First-principles data

Formula & Symmetry & Functional & Result & expt. \\
\hline
TiO(SO$_4$) & P4/n & r²SCAN+U+rVV10 & theoretical minimum direct energy gap 3.87 eV & - \\
BaCa$_2$H$_6$ & P$\bar{6}$2m & HSE & theoretical minimum direct energy gap 4.11 eV; theoretical band gap including spin-orbit coupling 3.88 eV & - \\
K2CaSnO4 & P2/c & HSE & theoretical minimum direct energy gap 4.38 eV; ρ 4.18 g/cm³; formation energy ΔE$_{cp}$ relative to the most competing phases -13 meV per atom & - \\
Ge$_4$SeS$_3$ & P$\bar{1}$ & HSE & theoretical minimum direct energy gap 1.63 eV; theoretical band gap including spin-orbit coupling 1.62 eV & - \\
TlGd$_4$Al$_3$Ta$_2$O$_{16}$ & P2$_1$/c & HSE & theoretical minimum direct energy gap 4.83 eV & - \\
Li2BaGeTe4 & I-42m & HSE06+D3 & theoretical minimum direct energy gap 0.73 eV; theoretical band gap including spin-orbit coupling 0.74 eV; ρ 5.13 g/cm³; formation energy ΔE$_{cp}$ relative to the most competing phases 13 meV per atom & - \\
TlIn$_2$F$_7$ & Cmmm & HSE & theoretical minimum direct energy gap 5.50 eV; theoretical band gap including spin-orbit coupling 5.12 eV & - \\
GeAs & C2/c & HSE & theoretical minimum direct energy gap 1.85 eV; theoretical band gap including spin-orbit coupling 1.80 eV & GeAs (monoclinic layered, C2/m): band gap 0.8 eV (single crystal, 77 K, scanning tunnelling spectroscopy) \\
SnV$_2$O$_4$ & P1 & r²SCAN & theoretical minimum direct energy gap 0.56 eV & - \\
CaZn4O5 & Cmc21 & HSE & theoretical minimum direct energy gap 3.04 eV; ρ 4.94 g/cm³; formation energy ΔE$_{cp}$ relative to the most competing phases 30 meV per atom & - \\
calcite-type ScBO3 & R-3c & HSE & theoretical minimum direct energy gap 6.30 eV & - \\
BaIn2Se4 & Pnma & HSE & theoretical minimum direct energy gap 1.27 eV; theoretical band gap including spin-orbit coupling 1.17 eV & BaIn2Se4 (Fddd): band gap 2.62 eV (single crystal, 11 K, optical energy gap) \\
As$_2$S$_3$ & P6$_3$cm & HSE & theoretical minimum direct energy gap 2.82 eV & As2S3 (phase not stated): smallest direct gap 2.9 eV (single crystal, optical absorption and reflectivity) \\
Cd5Zn7Se8S4 & P1 & HSE & theoretical minimum direct energy gap 2.22 eV; theoretical band gap including spin-orbit coupling 2.13 eV & - \\
HfSn$_3$O$_8$ & Pmma & HSE & theoretical minimum direct energy gap 2.99 eV; theoretical band gap including spin-orbit coupling 2.99 eV & - \\
Ni$_3$V$_2$O$_8$ & P4$_3$32 & HSE & theoretical minimum direct energy gap 4.08 eV; ρ 4.83 g/cm³; formation energy ΔE$_{cp}$ relative to the most competing phases 14 meV per atom & Ni3V2O8 (Cmce): density 4.86 g/cm³ (powder, X-ray density, X-ray and neutron diffraction); Ni3V2O8 (Kagome staircase, Cmce): band gap 2.29 eV (single crystal, 300 K, optical absorption) \\
Ba$_2$MgO$_3$ & Immm & HSE & theoretical minimum direct energy gap 3.04 eV & - \\
Sc$_2$CS & R$\bar{3}$m & HSE & theoretical minimum direct energy gap 1.12 eV & - \\
AlP & P$\bar{3}$m1 & HSE & theoretical minimum direct energy gap 2.40 eV & AlP (F-43m): smallest direct gap 3.6 eV (298 K) \\
Al$_4$SbAs$_3$ & P$\bar{4}$3m & HSE & theoretical minimum direct energy gap 1.36 eV & - \\
Au$_3$ScO$_6$ & R$\bar{3}$m & HSE & theoretical minimum direct energy gap 3.28 eV; theoretical band gap including spin-orbit coupling 3.15 eV; ρ 6.77 g/cm³; formation energy ΔE$_{cp}$ relative to the most competing phases 94 meV per atom & - \\
Ta$_2$O$_3$(OH)$_4$·5H$_2$O & C2 & HSE & theoretical minimum direct energy gap 5.46 eV & - \\
MgZn$_3$S$_4$ & P$\bar{4}$3m & HSE & theoretical minimum direct energy gap 3.58 eV & Zn0.75Mg0.25S (alloy, P63mc): band gap 3.95 eV (film, 300 K, optical transmission) \\
Zr$_3$GeO$_8$ & I$\bar{4}$2m & HSE & theoretical minimum direct energy gap 5.93 eV; theoretical band gap including spin-orbit coupling 5.72 eV & - \\
CaAl$_2$ThO$_6$ & Pmma & HSE & theoretical minimum direct energy gap 6.04 eV & - \\
BeHfTe$_3$ & Cmc2$_1$ & HSE06+D3 & theoretical minimum direct energy gap 0.20 eV; theoretical band gap including spin-orbit coupling 0.00 eV; ρ 7.17 g/cm³; formation energy ΔE$_{cp}$ relative to the most competing phases 126 meV per atom & - \\
open-framework Si (Si24) & - & HSE & theoretical minimum direct energy gap 1.09 eV & smallest direct gap 1.51 eV (single crystal, optical absorption) \\
YB3O6 & Ibam & HSE & theoretical minimum direct energy gap 7.18 eV; theoretical band gap including spin-orbit coupling 6.91 eV; ρ 3.69 g/cm³; formation energy ΔE$_{cp}$ relative to the most competing phases 2 meV per atom & - \\
YSbI$_6$ & R3 & HSE & theoretical minimum direct energy gap 3.29 eV; theoretical band gap including spin-orbit coupling 2.82 eV & - \\
InBr & Fm-3m & HSE & theoretical minimum direct energy gap 1.95 eV; theoretical band gap including spin-orbit coupling 1.92 eV; ρ 4.29 g/cm³; formation energy ΔE$_{cp}$ relative to the most competing phases 26 meV per atom & InBr (Cmcm): smallest direct gap 2.33 eV (2 K, polarised reflection), band gap 2.13 eV (an indirect exciton gap, at 2 K, by wavelength-modulated absorption, on a single crystal), density 4.98 g/cm³ \\
SrSc$_2$O$_4$ & Cmcm & HSE & theoretical minimum direct energy gap 4.60 eV; ρ 4.57 g/cm³; formation energy ΔE$_{cp}$ relative to the most competing phases 33 meV per atom & SrSc2O4 (Pnma): density 4.59 g/cm³ \\
Mg$_3$Ti$_2$O$_7$ & Cmc2$_1$ & HSE & theoretical minimum direct energy gap 4.56 eV & - \\